{"formula": "ordered Mg2.5Cd0.5Zn2Sn", "sg": "#139", "case": "(001) in-plane biaxial strain of +1.6%", "xc": "r2SCAN", "lowest optical phonon at the zone centre (negative if imaginary) [cm⁻¹]": 23.60}
{"formula": "Sr2RuHgO6", "sg": "#12", "xc": "r2SCAN", "lowest optical phonon at the zone centre (negative if imaginary) [cm⁻¹]": -93.32}
{"formula": "SrNiSn3", "sg": "#107", "experiment": "band gap = 0 eV (a metal, no gap)", "xc": "r2SCAN", "calculated band gap [eV]": 0.00}
{"formula": "ordered MgSn0.5Ge0.5As2", "sg": "#82", "xc": "HSE06", "calculated band gap [eV]": 1.37}
{"formula": "ordered Ba0.5Sr0.5CuSi", "sg": "#164", "xc": "PBEsol", "formation energy [eV/atom]": -0.32}
{"formula": "ordered In0.5Al0.25Ga0.25As0.5Sb0.5", "sg": "#6", "case": "+3% (001) biaxial strain, out-of-plane dimension fixed", "xc": "LDA", "energy relative to the unstrained cell [meV/atom]": 19.11, "mean in-plane stress, positive in tension [GPa]": 3.529}
{"formula": "ordered BaMg0.5Cd0.5Pt2In", "sg": "#21", "xc": "rev-vdW-DF2", "density of states within about 0.4 eV of the Fermi level [states/eV per atom]": 0.488}
{"formula": "TaRu5Si4", "sg": "#123", "case": "(110) in-plane biaxial strain of -0.75%", "xc": "r2SCAN", "lattice constant a [Å]": 2.913, "lattice constant c [Å]": 15.20, "density [g/cm³]": 10.28, "mean distance to the nearest neighbour [Å]": 2.499, "shortest distance from Ru to its first shell of neighbours [Å]": 2.442, "longest distance from Ru to its first shell of neighbours [Å]": 2.913}
{"formula": "ZrPt6Si4", "sg": "#187", "case": "fixed ZrNi6Si4 cell", "xc": "AM05", "remark": "doubtful: the average over energy may be far from the value at the Fermi level itself, and can even change the other way", "density of states within about 0.4 eV of the Fermi level [states/eV per atom]": 0.333}
{"formula": "AlN (aluminium nitride)", "sg": "#136", "case": "(110) in-plane biaxial strain of +1%", "experiment": "unstrained AlN (wurtzite, P63mc): density = 3.26 g/cm³ (300 K)", "xc": "r2SCAN", "lattice constant a [Å]": 5.294, "lattice constant c [Å]": 3.129, "density [g/cm³]": 3.105, "mean distance to the nearest neighbour [Å]": 1.873, "shortest distance from N to its first shell of neighbours [Å]": 1.869, "longest distance from N to its first shell of neighbours [Å]": 1.919}
{"formula": "InAlBAs3", "sg": "#156", "xc": "r2SCAN", "density of states within about 0.2 eV of the Fermi level [states/eV per atom]": 0.038}
{"formula": "Ca4PBiBr2", "sg": "P2/m", "xc": "PET-OMAD-S (machine-learned potential)", "bulk modulus [GPa]": 30}
{"formula": "Fe7Co", "sg": "#229", "xc": "PBEsol", "volume [Å³/atom]": 10.9}
{"formula": "CdCoSnSe4", "sg": "#82", "xc": "LDA", "remark": "not the ground state", "largest spin moment on one atom [μB]": 2.101}
{"formula": "In3Ga3AlP7", "sg": "#160", "xc": "r2SCAN", "formation energy [eV/atom]": -0.46}
{"formula": "Sn3Se4Te2", "sg": "#164", "xc": "LDA", "lowest optical phonon at the zone centre (negative if imaginary) [cm⁻¹]": 20.66}
{"formula": "AgAl", "sg": "Cmcm", "case": "on the lattice of AgSn", "xc": "OFR2", "density of states within about 0.2 eV of the Fermi level [states/eV per atom]": 0.387, "mean Fermi velocity [10⁵ m/s]": 9.310}
{"formula": "Cu2TiS3", "sg": "#12", "xc": "r2SCAN", "calculated smallest direct gap [eV]": 0.509}
{"formula": "YLuO4", "sg": "#12", "xc": "MACE-MPA-0 (machine-learned potential)", "shear modulus (Hill average) [GPa]": 58.60, "Young's modulus (Hill average) [GPa]": 156.6, "highest zone-centre vibration of the computed cell [cm⁻¹]": 889.7, "energy of mixing from YO2 and LuO2 in the C2/m structure [meV/atom]": 4.216, "Poisson's ratio (Hill average)": 0.336, "longitudinal speed of sound in a polycrystal [km/s]": 5.769}
{"formula": "TiNbAl2", "sg": "#225", "xc": "PET-OMAD-S (machine-learned potential)", "remark": "doubtful: the cell is unstable against strain in DFT", "elastic constant C11 [GPa]": 58.58, "elastic constant C12 [GPa]": 163.5, "elastic constant C44 [GPa]": 64.82}
{"formula": "Bi3SbSe2Te4", "sg": "#160", "case": "under uniaxial strain of +1.5% in the [1-100] direction", "xc": "HSE06+D3(BJ)", "volume [Å³/atom]": 30.2}
{"formula": "rhombohedral tetraaluminium tricarbide", "case": "(10-10) in-plane biaxial strain of -3%", "experiment": "unstrained Al4C3 (R-3m): band gap = 3.0 eV (approximate value)", "xc": "SCAN", "calculated band gap [eV]": 1.23}
{"formula": "rutile GeO2", "sg": "P42/mnm", "case": "+1% biaxial strain in the (110) plane", "experiment": "unstrained GeO2 (rutile, P42/mnm): band gap = 4.68 eV (10 K, optical absorption)", "xc": "PBE0", "calculated smallest direct gap [eV]": 4.135}
{"formula": "BaBiO3 (barium bismuth oxide)", "sg": "#146", "xc": "HSE06", "lowest optical phonon at the zone centre (negative if imaginary) [cm⁻¹]": 87.03}
{"formula": "Ti3NbAl4", "sg": "#5", "xc": "r2SCAN", "formation energy [eV/atom]": -0.36}
{"formula": "GaAl2N3", "sg": "#119", "case": "under uniaxial strain of -3% in the [001] direction", "xc": "PBEsol on HSE06 bands+SOC", "electron mobility at 300 K (mean over directions) [cm²/(V s)]": 577.7, "electron mobility at 300 K (along the stress) [cm²/(V s)]": 463.2, "electron mobility at 300 K (across the stress, on average) [cm²/(V s)]": 634.9, "hole mobility at 300 K (mean over directions) [cm²/(V s)]": 36.66, "hole mobility at 300 K (along the stress) [cm²/(V s)]": 38.12, "hole mobility at 300 K (across the stress, on average) [cm²/(V s)]": 35.94}
{"formula": "Nb2W5", "sg": "#166", "case": "(0001) in-plane biaxial strain of +1%", "xc": "PET-MAD-S 1.6 (machine-learned potential)", "remark": "without LO-TO splitting", "highest zone-center phonon [cm-1]": 206}
{"formula": "LiCdAs", "sg": "#186", "xc": "PBEsol", "volume [Å³/atom]": 19.9}
{"formula": "Mo2PdSi3", "sg": "#38", "xc": "HSE06", "remark": "without LO-TO splitting", "highest zone-center phonon [cm-1]": 329}
{"formula": "SrAu2Zn", "sg": "#166", "xc": "PBEsol", "elastic constant C13 [GPa]": 34.72, "elastic constant C33 [GPa]": 73.03, "elastic constant C44 [GPa]": 20.69, "Drude plasma energy (mean over directions) [eV]": 5.994, "Drude plasma energy (in the basal plane) [eV]": 6.880, "Drude plasma energy (along c) [eV]": 3.622}
{"formula": "Li6Br2I3Cl", "sg": "#1", "xc": "r2SCAN+D3(BJ)", "electron effective mass [m_e]": 0.41}
{"formula": "SmIr2Si2", "sg": "I4/mmm", "xc": "r2SCAN", "formation energy [eV/atom]": -1.09}